Formula; Space group; Case; measured; Method; Remark; Result
BaCu4Si; P-6m2; (10-11) surface; -; r2SCAN meta-GGA; -; surface energy γ 0.74 J m⁻²
Ca8Cd2As2S7; R-3m, rhombohedral; neutral V_S center, S-rich; -; r2SCAN+rVV10; -; defect formation enthalpy ΔHf 5.39 eV
ThZr2Ge2N; Pmmn, orthorhombic; -; -; r2SCAN meta-GGA; -; net spin moment 0.00 μB/atom
PdPt2Au2; Pmmn, orthorhombic; -; -; r2SCAN meta-GGA; -; "density ρ 18.38 g/cm³; E_compound − E_competing phases 38 meV per atom; cohesive energy (E_coh) 4.46 eV/atom; density of states at the Fermi energy 1.02 per eV per atom"
Ca2NiV2O9; P-1, triclinic; -; -; r2SCAN+U; -; bulk modulus B 78 GPa
Li3TaO4; C2/m; -; Li3TaO4 (alloy, Fm-3m): smallest direct gap = 4.95 eV (diffuse reflectance); HSE06 hybrid DFT; -; theoretical smallest direct gap 6.07 eV
HfGe7O16; P2, monoclinic; -; -; r2SCAN meta-GGA; -; "density ρ 4.17 g/cm³; E_compound − E_competing phases 128 meV per atom; cohesive energy (E_coh) 5.23 eV/atom"
(As4S5)(S8)3; P1, triclinic; -; -; r2SCAN+rVV10; -; "density ρ 2.23 g/cm³; E_compound − E_competing phases 34 meV per atom; cohesive energy (E_coh) 3.09 eV/atom"
ScCoC; P42/mmc; -; -; r2SCAN meta-GGA; -; "shear elastic modulus 74 GPa; modulus of elasticity in tension 191 GPa"
trigonal tellurium; -; no spin; Te (P3121): volume = 34.00 Å³/atom (diffraction); r2SCAN+rVV10; -; atomic volume 34.2 Å3/atom
Zn8(NH2)3(OH)2F11; P1; -; -; DD-RSH-CAM with spin-orbit coupling; -; theoretical energy gap 7.97 eV
LuY3Ti4O14; R-3m, rhombohedral; -; -; HSE06 hybrid DFT; -; theoretical smallest direct gap 4.51 eV
Si4B4O7N4H2; C2, monoclinic; -; -; r2SCAN+rVV10; no self-trapped carrier was found; STH binding energy 0.00 eV
Ti8TaW11N20; Pm, monoclinic; (001)-oriented surface; -; r2SCAN meta-GGA; -; surface energy γ 2.37 J m⁻²
LiGdZn14Ge16As24P8; P1; -; -; r2SCAN meta-GGA; -; ΔEf -0.25 eV/atom
Ge17Se2; R-3m; -; -; GGA-PBEsol; -; "shear elastic modulus 40 GPa; modulus of elasticity in tension 99 GPa"
TaRuTe4; C2/m, monoclinic; -; -; r2SCAN meta-GGA; -; bulk modulus B 26 GPa
Hf2Nb4Ge3C4; P-6m2, hexagonal; -; -; r2SCAN meta-GGA; -; ΔEf -0.63 eV/atom
Ho2S3; R-3c; (0001) surface; -; r2SCAN meta-GGA; 4f levels left out; ionization energy 7.65 eV
K6Pt2Au(HSO3)(SO3)3Cl4; P1, triclinic; -; -; r2SCAN meta-GGA; -; net spin moment 0.00 μB/atom
ordered Mg0.2Zn0.8Se; Pmn2_1, orthorhombic; -; -; r2SCAN meta-GGA; -; atomic volume 22.4 Å3/atom
Ca9Y2O12; C2/m, monoclinic; -; -; HSE06, of the electrons alone, at long wavelengths; -; "n 1.822; birefringence Δn 0.025"
Sr6Ce2O9; C2/m, monoclinic; -; -; r2SCAN meta-GGA; -; "density ρ 5.46 g/cm³; E_compound − E_competing phases 26 meV per atom; cohesive energy (E_coh) 5.75 eV/atom"
Ga3F8; I4/mmm; neutral Ga vacancy, Ga-rich; -; r2SCAN meta-GGA; -; defect formation enthalpy ΔHf 5.44 eV